First-principles data

Calculations on the (110) surface of Ni1 Pt1 Ru2 (Pmmm, #47) (4.3 Å film) with optB88-vdW yield a vacuum work function of 5.36 eV.
With PET-OMAD-S (machine-learned potential), we obtain for the (11-20) surface of C1 Ge1 Si1 Sn1 (P3m1, #156) (3.7 Å film) an E_surf of 0.92 J m-2.
With GGA-PBE, we obtain for neutral V_N (site 1 of 3) in C1 N3 Zr6 (R3, #146) (30-atom cell) a DOS near EF (about ±0.4 eV) of 0.590 states/eV per atom.
Calculations on As1 O14 Sb3 Si2 (P3, #143) with SevenNet-0 (machine-learned potential) yield a cell volume per atom of 14.8 Å3/atom.
With HSEsol, we obtain for an isolated sheet of Bi1 S3 Sb1 a computed widest DOS gap near the Fermi level EF of 1.341 eV and a computed occupied-unoccupied gap of 1.341 eV.
With GGA-PBEsol, we obtain for the (100) surface of ZrMoTe8 (P422) (6.5 Å film) an E_surf of 0.24 J m-2.
With GGA-PBE, we obtain for a neutral La-on-Y antisite in LaYNi2C4 (Pmm2) (32-atom cell) a DOS near EF (about ±0.4 eV) of 0.373 states/eV per atom.
With GGA-PBEsol, we obtain for As4 Sc3 Th1 (Pm-3m, #221) a DOS near EF (about ±0.4 eV) of 0.285 states/eV per atom.
With GGA-PBE, we obtain for the (100) surface of PtPdSi (I-4m2) (4.0 Å film) an E_surf of 1.35 J m-2.
Calculations on an isolated sheet of As1 O4 Sb1 (P2_1/m, #11) (2 layers) with rev-vdW-DF2 yield an energy of cleavage of 0.48 J m-2.
Calculations on neutral H_i in face-centered cubic Al (27-atom cell) with LAK (remark: doubtful) yield a DOS near EF (about ±0.4 eV) of 0.381 states/eV per atom.
With LAK, we obtain for the (001) surface of NaCl-type CdS (5.4 Å film) a CBM depth below vacuum of 4.01 eV. In experiments on CdS (P63mc), the electron affinity is 4.8 eV (single crystal, photoemission).